Calculated properties

Compound	Space group	Method	Remark	Result	lab value
Li3Cu13	Amm2	DFT-r2SCAN	-	formation energy -0.01 eV/atom	-
monoclinic Li$_2$ZnSnS$_4$	Pc, No. 7	DFT-HSE06	-	theoretical least direct gap 3.37 eV; theoretical band gap with spin-orbit coupling 3.35 eV	band gap = 2.87 eV (powder, diffuse reflectance)
orthorhombic Ba$_3$AlF$_9$ (2 1 0)	Pnma, No. 62	DFT-r2SCAN	-	surface energy 0.44 J/m2	-
trigonal ferrous hydroxide	P$\bar{3}$m1, No. 164	the RPA on the spins' coupling (on r2SCAN+U's orbitals)	too small to rank the orders	lead of parallel spins by the RPA 0.0 meV per magnetic atom	-
trigonal Fe$_2$Co$_3$Al (10$\bar{1}$3)	P$\bar{3}$m1, No. 164	DFT-r2SCAN	-	surface energy 2.76 J/m2	-
monoclinic Zn$_2$Sn$_2$AsP$_3$	C2, No. 5	DFT-r2SCAN	-	volume 23.2 Å³/atom	-
tetragonal Ta$_3$Ga$_2$	P4/mbm, No. 127	DFT-r2SCAN	-	density 13.80 g/cm³; energy above competing phases -41 meV/atom; cohesive energy 6.27 eV/atom; states at Fermi level 0.29 per eV per atom	-
rhombohedral Tl$_2$NiMn$_2$O$_6$	R$\bar{3}$, No. 148	DFT-HSE06	the magnetic order is undecided	magnetic moment 0.36 μB/atom	-